DFT results

When Ba1 Hf1 O8 Sb2 [P$\bar{3}$m1] is calculated with DFT-PBEsol, the volume is 18 Å³ per atom.

When Ga5 Hf4 Zn2 [P2/m] is calculated with HISS, the volume is 17 Å³ per atom.

When Ba2 Bi1 Hf1 O6 [P$\bar{1}$] (-0.8% biaxial strain in the (010) plane) is calculated with DFT-r2SCAN, the volume is 15 Å³ per atom.

We ran DFT-PBEsol on Bi2 Ni9 Zn1 [P4/mmm] and found that its volume is 13 Å³ per atom.

We ran DFT-r2SCAN on Ag1 Ge2 Te3 [C2/m] (Immm order) and found that its volume is 26 Å³ per atom.

We ran MACE-MPA-0+D3(BJ) (machine-learned potential) on D019 Ti$_3$Al and found that its volume is 16 Å³ per atom. As measured, it has a volume of 16.72 Å³/atom (300 K, diffraction).

When Ga2B3N5 [Cm] (-0.75% biaxial strain in the (010) plane) is calculated with DFT-PBEsol, the volume is 8 Å³ per atom.

When C1 Ge1 [P3m1] (at 6 GPa) is calculated with DFT-r2SCAN, the volume is 12 Å³ per atom.

We ran PET-OMAD-S+D3(BJ) (machine-learned potential) on C$_{10}$H$_{10}$O$_2$S$_2$ [C2/c] (+1.5% biaxial strain in the (010) plane) and found that its volume is 10 Å³ per atom. Measurements on unstrained C10H10O2S2 (C2/c) find a volume of 10.54 Å³/atom (153 K, diffraction).

When Ba1 O6 Sr1 Ti2 [Cm] is calculated with DFT-r2SCAN, the volume is 12 Å³ per atom.

When Co1 Cu3 Pt2 [Pmmm] (+1% biaxial strain in the (001) plane) is calculated with DFT-r2SCAN, the volume is 13 Å³ per atom.

We ran SevenNet-0 (machine-learned potential) on Hg2Mg3S4Se [R3m] and found that its volume is 25 Å³ per atom.

When RhCuO3 [C2/m] is calculated with DFT-r2SCAN, the volume is 11 Å³ per atom.

When Ni5 Zn1 [Cmmm] is calculated with PET-OMat-S (machine-learned potential), the volume is 11 Å³ per atom.

We ran rev-vdW-DF2 on HgSn2Zn3O6 [P4mm] and found that its volume is 15 Å³ per atom.

When TaP [I41md] (+1% uniaxial strain along [001]) is calculated with Hartree-Fock+SOC, the volume is 16 Å³ per atom.

When tetragonal BaNi$_2$As$_2$ is calculated with CHGNet 0.3.0 (machine-learned potential), the volume is 20 Å³ per atom.

We ran MACE-MPA-0+D3(BJ) (machine-learned potential) on C16H22O8 [P-1] and found that its volume is 10 Å³ per atom. When it is measured, the volume is 9.77 Å³/atom (293 K, diffraction).

When Eu1 Ge3 Rh1 [I4mm] is calculated with DFT-PBEsol, the volume is 19 Å³ per atom.

When CeNi [Cmcm] (+0.5% uniaxial strain along [010]) is calculated with PET-OMat-S (machine-learned potential), the volume is 20 Å³ per atom.

We ran PET-OMAD-S (machine-learned potential) on BaTiSe3 [P63/mmc] (-2% uniaxial strain along [0001]) and found that its volume is 24 Å³ per atom.

We ran DFT-r2SCAN on Ni1 Pd1 Si1 Sr1 [R3m] and found that its volume is 20 Å³ per atom.

When NiAs-type AlAs [P63/mmc] (-1% biaxial strain in the (0001) plane) is calculated with mBEEF, the volume is 18 Å³ per atom. Experimentally, unstrained AlAs (F-43m) has a volume of 22.67 Å³/atom (diffraction).

When Sr4Ca4Mg3Ag [P1] (at 4 GPa) is calculated with DFT-PBEsol (remark: doubtful: the cells may differ in a second way, such as a distortion that only some of them made, so their differences needn't come from the stated change), the volume is 31 Å³ per atom.

We ran DFT-PBEsol on Cs2 O6 Rb1 Rh1 [Fm$\bar{3}$m] (-1% biaxial strain in the (001) plane) and found that its volume is 18 Å³ per atom.

When Al3 La1 Mg4 [P4/mmm] (-2% biaxial strain in the (100) plane) is calculated with DFT-r2SCAN, the volume is 23 Å³ per atom.

We ran DFT-r2SCAN on Pd1 Ru3 V8 [P4/mmm] (remark: doubtful) and found that its volume is 13 Å³ per atom.

We ran DFT-r2SCAN on As1 Mg1 P1 Si1 [P1] (P1 order with 58% unlike pairs) and found that its volume is 22 Å³ per atom.

We ran MACE-MPA-0 (machine-learned potential) on Co1 Pt2 [I4/mmm] (-1% biaxial strain in the (001) plane) and found that its volume is 14 Å³ per atom.

We ran MACE-MPA-0 (machine-learned potential) on Hf1 O8 Ti1 Zr2 [C222] (-1.5% biaxial strain in the (010) plane) and found that its volume is 14 Å³ per atom.

When Ba4 Cu1 Mn1 Si6 [Fmm2] is calculated with SevenNet-0 (machine-learned potential) (remark: not the ground state), the volume is 26 Å³ per atom.

We ran DFT-PBEsol on Fe3Co2Sn3 [R3m] (at 3 GPa) and found that its volume is 14 Å³ per atom.